{"formula": "CdInAsS", "sg": "R3m", "xc": "r²SCAN+rVV10", "maximum directional lattice thermal conductivity at 300 K from the Boltzmann transport equation with r2SCAN [W/(m K)]": 12.54}
{"formula": "RhPtLiO4", "sg": "Imma", "case": "(001) facet", "xc": "r2SCAN meta-GGA", "remark": "may be polar", "surface energy γ [J m-2]": 1.6}
{"formula": "GeSe", "sg": "R3m", "xc": "HSE06 hybrid DFT", "calculated band gap [eV]": 0.6, "expt.": "GeSe (orthorhombic, Pnma): band gap 1.16 eV"}
{"formula": "Ti7O8N3", "sg": "C2/m", "xc": "r²SCAN, from the optical spectrum", "intraband plasma frequency [eV]": 2.90}
{"formula": "AlAgGeO4", "sg": "I-4", "xc": "HSE06 hybrid DFT", "calculated smallest direct gap [eV]": 3.94}
{"formula": "foordite Nb2SnO6", "xc": "r²SCAN+rVV10", "ρ [g/cm^3]": 5.74, "energy above the lowest-energy combination of other phases [meV atom⁻¹]": -34, "cohesion energy [eV per atom]": 6.40}
{"formula": "wurtzite SiC", "xc": "Boltzmann equation in r²SCAN", "relative coherence contribution to the lattice thermal conductivity at 300 K (BTE, r2SCAN) [%]": 0.00, "max/min LTC anisotropy at 300 K (DFT-r2SCAN + BTE)": 1.17, "lattice contribution to the thermal conductivity along the least conducting axis at 300 K, calculated by solving the BTE with the r²SCAN functional [W/(m K)]": 428.96, "r2SCAN Boltzmann-equation mean phonon linewidth relative to frequency at 300 K [%]": 0.10, "κ_l,avg (300 K, phonon BTE, r2SCAN) [W/(m K)]": 477.36, "mean phonon thermal conductivity κ_ph at 300 K and 20 nm grain size calculated with the r2SCAN functional [W/(m K)]": 34.3, "expt.": "SiC (α, P63mc): thermal conductivity 490 W/(m K) (300 K)"}
{"formula": "Bi2Mg2Ba", "sg": "P-3m1", "xc": "r2SCAN meta-GGA", "net magnetic moment μ [Bohr magnetons per atom]": 0.0}
{"formula": "Pa2CuAgN4", "sg": "P-6m2", "xc": "HSE06 hybrid DFT", "net magnetic moment μ [Bohr magnetons per atom]": 0.0}
{"formula": "LaBaTlSi3O9", "sg": "Cc", "xc": "r2SCAN meta-GGA", "ρ [g/cm^3]": 4.83, "energy above the lowest-energy combination of other phases [meV atom⁻¹]": 57, "cohesion energy [eV per atom]": 6.18}
{"formula": "Pr2BC2", "sg": "C2/m", "xc": "r2SCAN meta-GGA", "electrical resistivity due to phonon scattering at 300 K along the least resistive direction [μΩ cm]": 16.34, "ratio of the resistivity along the least conductive direction to that along the most conductive": 2.19, "ρ_ph(77 K) from Ziman's formula with r2SCAN [μΩ cm]": 3.32, "phonon-limited (1/ρ)(dρ/dT) at T = 300 K from r2SCAN [% per K]": 0.407, "r2SCAN Drude scattering time τ at 300 K [fs]": 11.1, "unscreened plasma frequency ω_p from the r²SCAN functional [eV]": 4.18}
{"formula": "Al8WTa3Ti3Hf6", "sg": "Cmm2", "xc": "DFT (PBEsol)", "net magnetic moment μ [Bohr magnetons per atom]": 0.0}
{"formula": "NaIO3", "sg": "R3c", "xc": "r2SCAN meta-GGA", "E_f [eV per atom]": -0.9, "expt.": "NaIO3 (Pnma): formation enthalpy -0.9987 eV/atom (298.15 K, National Bureau of Standards evaluation of thermochemical measurements)"}
{"formula": "W2V2NaKO12", "sg": "Pc", "xc": "at 0 K, r²SCAN", "maximum r_ij^S [pm/V]": 30.41, "n³r^S in the optimum orientation [pm/V]": 296.3, "max. n³r^S/ε (ε parallel to the field) [pm/V]": 7.28}
{"formula": "Ga3AgSbAsS2", "sg": "Pmc2_1", "xc": "HSE06 hybrid DFT", "calculated smallest direct gap [eV]": 0.62, "calculated energy gap including spin-orbit interaction [eV]": 0.59, "ρ [g/cm^3]": 5.02, "energy above the lowest-energy combination of other phases [meV atom⁻¹]": 46}
{"formula": "ZnCdCaSb2", "sg": "P3m1", "xc": "HSE06 hybrid DFT", "calculated band gap [eV]": 0.6}
{"formula": "LiCdTiNbO6", "sg": "Pc", "case": "(001) surface", "xc": "r2SCAN meta-GGA", "surface energy γ [J m-2]": 1.1}
{"formula": "Y3Ag2AuTe6", "sg": "P31m", "case": "temperature: 900, bands: hse06, carriers: holes, doping: 19", "xc": "AMSET without the carriers' screening of phonons (r²SCAN's bands fitted to HSE06's, with spin-orbit coupling)", "thermoelectric power from AMSET for 10¹⁹ holes/cm³ at 900 K [μV K⁻¹]": 415, "maximum p-type power factor at 900 K from AMSET [μW/(cm K²)]": 14.2, "doping-optimised p-type AMSET power factor along the most favourable axis at 900 K [μW/(cm K²)]": 14.8, "AMSET peak σS² along the most favorable axis divided by σS² along the least favorable axis at equal p-type doping and 900 K": 1.1, "figure of merit zT at 900 K and optimal hole doping, using an assumed value of κ_l": 0.74}
{"formula": "As2TeSe2", "sg": "R-3m", "xc": "r²SCAN+D4", "ρ [g/cm^3]": 5.84, "energy above the lowest-energy combination of other phases [meV atom⁻¹]": 78}
{"formula": "Li2Y2MgHfZr3N8", "sg": "P3m1", "case": "spin-orbit: if heavy", "xc": "the Boltzmann equation for a metal (on r²SCAN's electron-phonon coupling, with PBEsol's spin-orbit correction)", "phonon-limited electrical resistivity at 300 K (r2SCAN, including any spin-orbit correction) [μΩ cm]": 34.37, "electrical resistivity due to phonon scattering at 300 K along the least resistive direction [μΩ cm]": 22.94, "ratio of the resistivity along the least conductive direction to that along the most conductive": 469.54, "electron MFP at 300 K (r²SCAN, incl. SOC correction if any) [nm]": 7.9, "τ_Drude (300 K, r2SCAN, SOC-corrected where applicable) [fs]": 10.8, "r2SCAN square-wire resistivity ρ (w = 8 nm, T = 300 K, any SOC correction included) [μΩ cm]": 35.9}
{"formula": "FeMnSi2", "sg": "P2_1", "case": "double counting: fixed, bands: r2scan, kelvin: 600", "xc": "r²SCAN+DMFT at 600 K with a fixed double counting, paramagnetic, with an assumed rate for phonons", "dc resistivity ρ at T = 600 K (DMFT) [μΩ cm]": 238}
{"formula": "ThSiO4", "sg": "I4_1/amd", "xc": "r2SCAN meta-GGA", "E_f [eV per atom]": -3.6, "expt.": "formation enthalpy -2118 kJ/mol (by oxide melt solution calorimetry)"}
{"formula": "WBO3", "sg": "R-3c", "xc": "r2SCAN meta-GGA", "bulk modulus B_0 [GPa]": 200}
{"formula": "SOF2", "sg": "Cm", "xc": "r²SCAN+rVV10", "ρ [g/cm^3]": 2.24, "energy above the lowest-energy combination of other phases [meV atom⁻¹]": 17, "cohesion energy [eV per atom]": 3.56}